DFT results

- TlCd (P4/mmm): DFT (LDA) atomic volume 24 Å³ per atom
- TaWN2 (No. 25), (001)-plane biaxial strain: +1.5%: DFT (r2SCAN) atomic volume 11 Å³ per atom
- PdNi3Al4 (No. 123): DFT-PBEsol atomic volume 12 Å³ per atom
- LiGeNbO5 (No. 62), -1.5% strain applied along the [100] axis: PET-OMAD-S (machine-learned potential) atomic volume 12 Å³ per atom [measured: unstrained LiGeNbO5 (Pnma): volume 12.18 Å³/atom (diffraction)]
- MgAg2 (No. 71): DFT-PBEsol atomic volume 17 Å³ per atom
- Co4NiSi10 (No. 71), P = 2 GPa: DFT-PBEsol atomic volume 12 Å³ per atom
- Cd2SSe (No. 156), +2% strain applied along the [0001] axis: Stillinger-Weber (force field) atomic volume 27 Å³ per atom
- PbAl2SnO6 (No. 155): DFT-PBEsol atomic volume 11 Å³ per atom